First-principles data

Formula  Space group  Case  measured  Functional  Remark  Result
tetragonal GaZr2  I4/mcm, No. 140  -  volume 20.39 Å³/atom (diffraction)  r²SCAN  -  V/N 20 Å3/atom
tetragonal CeB4  P4/mbm, No. 127  -  volume 10.62 Å³/atom (diffraction)  DFT-LDA  -  V/N 10 Å3/atom
celestine (SrSO4)  Pnma  -  volume 12.83 Å³/atom (diffraction)  PET-OMat (a learned potential that was trained on PBE), at its own relaxed structure and not DFT's  -  V/N 13 Å3/atom
orthorhombic PbVO5SeF  Pbca, No. 61  -  PbVO5SeF (orthorhombic): band gap 2.69 eV  r²SCAN0  -  theoretical E_g 5.2 eV
wulfenite (MoPbO4)  -  -  refractive index 2.386 (at 633 nm), size of the birefringence 0.12 (wulfenite, single crystal, at 589 nm)  BLYP  of the electrons alone, at long wavelengths  index of refraction 2.20; optical birefringence 0.0874
Cu2CoSnS4  I-42m  -  -  PBE0  without LO-TO splitting  highest-frequency Γ mode without LO–TO splitting 357 cm^-1
roquesite (InCuS2)  -  -  highest zone-centre phonon 328 cm⁻¹ (infrared spectroscopy)  rev-vdW-DF2  without LO-TO splitting  highest-frequency Γ mode without LO–TO splitting 308 cm^-1
cubic CoSe2  Pa-3  -  -  PBE+D3  -  Co spin moment 0.68 μ_B
zinc-blende HgSe  -  -  a = 6.084 Å (zincblende, 298 K)  r²SCAN  -  lattice constant a 6.183 Å
ZrGeO4  I41/a  -  volume 10.41 Å³/atom (diffraction)  r²SCAN+rVV10  -  V/N 10 Å3/atom
Na2Ga2GeS6  Fdd2  on the r2SCAN structure  band gap 3.1 eV (orthorhombic)  DD-RSH-CAM with spin-orbit coupling  -  theoretical E_g 4.8 eV
cubic Na  Im-3m, No. 229  -  C44 4.2 GPa (300 K)  RPBE  -  stiffness matrix element C33 8.0 GPa; stiffness matrix element C44 5.7 GPa; stiffness matrix element C66 5.7 GPa
rock-salt AgBr  Fm-3m  -  volume 24.07 Å³/atom (diffraction)  r²SCAN  -  V/N 24 Å3/atom
cubic BaB6  Pm-3m, No. 221  -  Young's modulus 385.4 GPa (293 K)  HSE06+D3  -  shear modulus (isotropic average) 148 GPa; isotropic Young's modulus 339 GPa; orientation-averaged Poisson's ratio 0.145; stiffness matrix element C11 428 GPa; stiffness matrix element C12 24.6 GPa; stiffness matrix element C13 24.6 GPa
orthorhombic SiP  Cmc2_1, No. 36  -  volume 20.64 Å³/atom (293 K, diffraction)  r²SCAN  -  V/N 22 Å3/atom
triclinic K2Mn(SO4)2·2H2O  P-1, No. 2  -  K2Mn(SO4)2(H2O)2 (phase not stated): formation enthalpy -743.7 kcal/mol (298 K)  revPBE  it relaxed far from the starting structure  ΔE_f -1.4 eV atom⁻¹